Calculated properties

| Compound | Symmetry | Case | Method | Remark | Atomic volume [Å³ per atom] | experiment |
|---|---|---|---|---|---|---|
| 2H-Ag | - | - | PET-MAD-S 1.6 (machine-learned potential) | - | 17.5 | volume = 17.81 Å³/atom (diffraction) |
| ordered Cd0.2Zn0.8S | R3m | - | DFT-PBEsol | - | 20.3 | - |
| alpha-MoB2 | P6/mmm | - | DFT-PBE | - | 8.8 | volume = 8.27 Å³/atom (diffraction) |
| barium yttrium bismuth oxide (Ba2YBiO6) | P4/mmm | - | DFT-PBEsol | - | 15.9 | Ba2YBiO6 (Fm-3m): volume = 15.73 Å³/atom (diffraction) |
| titanium tin oxide (Ti2SnO) | Cmmm | - | MACE-MPA-0 (machine-learned potential) | - | 16.2 | - |
| nickel selenide (NiSe) | Fm-3m | P = 3 GPa | DFT-PBEsol | - | 14.4 | NiSe (P63/mmc) at ambient pressure: volume = 15.55 Å³/atom (diffraction) |
| ordered Zr0.25Hf0.75Si | Pm | - | DFT-r2SCAN | - | 17.1 | - |
| rock-salt InP | Fm-3m | - | GFN1-xTB (tight binding) | - | 20.1 | InP (F-43m): volume = 25.27 Å³/atom (diffraction) |
| WS3 | P4/ncc | - | DFT-r2SCAN | - | 25.2 | - |
| ordered Ga0.75Al0.25N | Cm | ε_[001] = +1.5%, uniaxial | DFT-PBEsol | - | 11.2 | - |
| HfZrO4 | Cmmm | - | DFT-PBEsol | - | 12.5 | - |
| antifluorite K2Te | - | - | DFT-PBE | - | 46.5 | volume = 46.50 Å³/atom (diffraction) |
| Hf5As5O2 | C2/m | - | AM05 | - | 16.8 | - |
| In2Al2S5O | C2 | -1% uniaxial strain along [100] | DFT-PBEsol | - | 17.7 | - |
| AuAl2 intermetallic | P-3m1 | - | AM05 | - | 16.5 | AuAl2 (Fm-3m): volume = 18.00 Å³/atom (diffraction) |
| willemite-II Si3N4 | - | P = 10 GPa | GFN1-xTB (tight binding) | - | 10.0 | Si3N4 (P63/m) at ambient pressure: volume = 10.40 Å³/atom (295 K, diffraction) |
| Cd3SO6 | P2_1/m | - | DFT (LDA) | - | 12.5 | - |
| bismuth selenide (Bi2Se) | P-3m1 | (10-10)-plane biaxial strain: +2% | GFN1-xTB (tight binding) | doubtful: the cells may differ in a second way, such as a distortion that only some of them made, so their differences needn't come from the stated change | 29.4 | - |
| Sn2GeC | I2_12_12_1 | - | DFT-PBEsol | - | 20.9 | - |
| zirconium sulfide (ZrS2) | Fm-3m | - | DFT-PBEsol | - | 19.9 | - |
| cubic perovskite HgCsCl3 | - | ε_[110] = -1.5%, uniaxial | DFT-PBE | - | 31.4 | unstrained HgCsCl3 (Pm-3m): volume = 32.20 Å³/atom (diffraction) |
| hafnium zirconium titanium oxide (Hf2ZrTiO8) | C222 | (001)-plane biaxial strain: +3% | DFT-PBEsol | - | 13.6 | - |
| Sb2RuAlO6 | C2/m | P = 12 GPa | DFT-PBEsol | - | 10.8 | - |
| pyrite-type RuS2 | Pa-3 | at 3 GPa | DFT-PBEsol | - | 14.3 | RuS2 (Pa-3) at ambient pressure: volume = 14.72 Å³/atom (diffraction) |